| Compound | Space group | System | measured | Method | Remark | Result |
|---|---|---|---|---|---|---|
| HfZr$_{2}$STe$_{5}$ | Cm | (001) biaxial strain, ε = +1% | - | r2SCAN+rVV10 | - | density of states within about 0.2 eV of the Fermi level 0.165 states/eV per atom |
| W$_{2}$Mo$_{2}$SeTe$_{7}$ | P3m1 | +2% uniaxial strain parallel to [1$\bar{1}$00] | - | evGW0@PBEsol | - | calculated band gap 0.8 eV |
| Sc4PSe3 | I4/mmm | on the lattice of Sc4AsSe3 | - | DFT (PBEsol) | - | elastic constant C33 178.7 GPa; elastic constant C44 34.63 GPa; Poisson's ratio (Hill average) 0.253; longitudinal speed of sound in a polycrystal 5.649 km/s; transverse speed of sound in a polycrystal 3.249 km/s; elastic Debye temperature 397.8 K |
| V$_{4}$PbC$_{2}$As | P$\bar{6}$m2 | - | - | hybrid DFT (HSE06) | - | calculated band gap 0.0 eV |
| FeCo9Pd2 | P3m1 | on the lattice of FeCo9Ni2 | - | DFT (PBEsol) | - | bulk modulus 321 GPa |
| Ta5Mo3 | P4/mmm | - | - | DFT (PBEsol) | - | volume 17 Å³ per atom |
| PbSnZn2Te4 | C2/m | on the lattice of CdSnZn2Te4 | - | DFT (r2SCAN) | - | density of states within about 0.2 eV of the Fermi level 0.236 states/eV per atom |
| C4H8N2O2Se | P-1 | +3% uniaxial strain along [010], other dimensions held | - | r2SCAN+rVV10 | doubtful | hole mass (harmonic mean over directions) 3.942 m_e |
| Ta2NbGe2 | P4/mbm | - | - | hybrid DFT (HSE06) | - | density of states within about 0.2 eV of the Fermi level 0.489 states/eV per atom |
| Tl3ErV2O8 | P-3m1 | - | - | DFT (PBEsol) | - | volume 16 Å³ per atom |
| PtMoO$_{4}$ | P2$_{1}$2$_{1}$2 | - | - | MS-PBEl | - | density of states within about 0.4 eV of the Fermi level 0.529 states/eV per atom |
| orthorhombic Ag$_{3}$Sn | - | (100) biaxial strain, ε = +1% | unstrained Ag3Sn (Pmmn): volume 18.49 Å³/atom (diffraction) | DFT (r2SCAN) | - | volume 19 Å³ per atom |
| C$_{17}$H$_{15}$NO$_{4}$ | P1 | - | - | r2SCAN+D3(BJ) | - | mean electron mass 4.52 electron masses |
| RbNaSc$_{2}$S$_{4}$ | P$\bar{6}$m2 | - | - | PET-MAD-S 1.6+D3(BJ) (machine-learned potential) | - | lowest optical phonon at the zone centre (negative if imaginary) 56.23 cm⁻¹ |
| GaAl4PSb4 | R3m | - | - | HLE16 | - | hole mass (harmonic mean over directions) 0.181 m_e |
| CuGaCl$_{3}$Br | P1 | - | - | hybrid DFT (HSE06) | - | calculated smallest direct gap 3.755 eV |
| Cs$_{2}$N$_{3}$Br | P4/mbm | - | - | HSEsol | doubtful | hole mass (harmonic mean over directions) 3.843 m_e |
| zirconium orthogermanate | P4/nbm | (001) biaxial strain, ε = +1% | unstrained ZrGeO4 (I41/a): volume 10.41 Å³/atom (diffraction) | rigid-ion Morse (force field) | - | volume 11 Å³ per atom |
| ordered ZrS$_{1.5}$Se$_{0.5}$ | Cm | - | - | r2SCAN+D3(BJ) | - | mean distance from the Zr site to its 4 nearest neighbours 2.607 Å |
| PdAgGa2 | P4/mmm | - | - | hybrid DFT (HSE06) | - | lowest optical phonon at the zone centre (negative if imaginary) 62.28 cm⁻¹ |
| RbSeO$_{2}$F | P2$_{1}$/m | (001) biaxial strain, ε = +1.6% | - | DFT (r2SCAN) | - | volume 21 Å³ per atom |
| MoRu$_{5}$CoAl$_{5}$ | I$\bar{4}$m2 | - | - | DFT (r2SCAN) | - | density of states within about 0.4 eV of the Fermi level 0.423 states/eV per atom |
| C$_{2}$H$_{6}$Se$_{6}$ | P2$_{1}$/c | -0.5% uniaxial strain parallel to [010] | - | HSE06+D3 | - | calculated smallest direct gap 1.414 eV; energy relative to the unstrained cell 0.033 meV/atom; uniaxial stress, positive in tension -0.015 GPa |
| α-SnO | P4/nmm | -2.4% uniaxial strain along [110] | unstrained SnO (P4/nmm): band gap 0.7 eV | HSE06+D3(BJ) | - | calculated band gap 0.0 eV |
| La$_{2}$RuScSe$_{6}$ | Fm$\bar{3}$m | external pressure of 1 GPa | - | HSEsol | - | calculated band gap 0.0 eV |
| elemental rhodium | - | -1.2% uniaxial strain parallel to [111] | unstrained Rh (Fm-3m): band gap 0 eV (a metal, no gap) | revTPSS | - | calculated band gap 0.0 eV |
| Ga$_{3}$AlSe$_{3}$S | P3m1 | external pressure of 3 GPa | - | r2SCAN+D3(BJ) | - | onset of strong absorption (10 per μm) 3.183 eV; reflectance at 589 nm 24.83 %; refractive index at 589 nm 2.985; extinction coefficient at 589 nm 0.056; refractive index at 193 nm 2.059; extinction coefficient at 193 nm 2.384 |
| Hf$_{3}$Zr$_{2}$VN$_{6}$ | P3m1 | - | - | PET-OMAD-S (machine-learned potential) | without LO-TO splitting | top optical phonon 652 cm⁻¹ |
| BaZnGa2In | I-4m2 | - | - | SOGGA | - | energy of formation -0.4 eV per atom |
| LaCdPSe | R$\bar{3}$m | in the LaCdPS lattice | - | DFT (PBEsol) | - | bulk modulus 75 GPa |
| HfMn$_{3}$Ga$_{8}$ | P3m1 | - | - | DFT (r2SCAN) | - | density of states within about 0.4 eV of the Fermi level 0.393 states/eV per atom; spin polarisation near the Fermi level -9.87 %; largest spin moment on one atom 3.969 μB |
| TaPt$_{6}$Pb | Cmmm | Cmmm configuration | - | hybrid DFT (HSE06) | doubtful: it includes the strain energy of another functional's geometry | energy relative to the P4/mmm order 61.60 meV/atom |